compound	space group	system	theory	result	experiment
orthorhombic CuLuS3Sr	Cmcm, orthorhombic	+1.5% biaxial strain in the (001) plane	DFT (r2SCAN)	a-axis lattice constant 3.952 Å; length of lattice vector b 13.17 Å; unit-cell edge length c 9.948 Å; ρ 5.417 g/cm³; average nearest-neighbor distance 2.503 Å; d_min(Sr–first shell) 3.016 Å	CuLuS3Sr (Cmcm): a = 3.91, b = 12.942, c = 10.019 Å (polycrystal, powder X-ray diffraction, on the paper's own axes)
monoclinic Co4NiSi10	C2/m, monoclinic	-0.8% uniaxial strain along [001]	DFT (PBE)	a-axis lattice constant 12.60 Å; length of lattice vector b 3.808 Å; unit-cell edge length c 9.281 Å; ρ 4.951 g/cm³; average nearest-neighbor distance 2.310 Å; d_min(Si–first shell) 2.295 Å	-
monoclinic Ge2NiPt3Si2	Pm, monoclinic	-1.5% biaxial strain in the (001) plane	DFT (PBEsol)	a-axis lattice constant 5.494 Å; length of lattice vector b 3.510 Å; unit-cell edge length c 6.054 Å; ρ 12.03 g/cm³; average nearest-neighbor distance 2.409 Å; d_min(Pt–first shell) 2.411 Å	-
hexagonal CrSe2Te2V	P-6m2, hexagonal	-	rev-vdW-DF2	a-axis lattice constant 3.362 Å; unit-cell edge length c 13.30 Å; ρ 6.584 g/cm³; average nearest-neighbor distance 2.570 Å; d_min(Se–first shell) 2.469 Å; maximum first-shell bond length around selenium 2.469 Å	-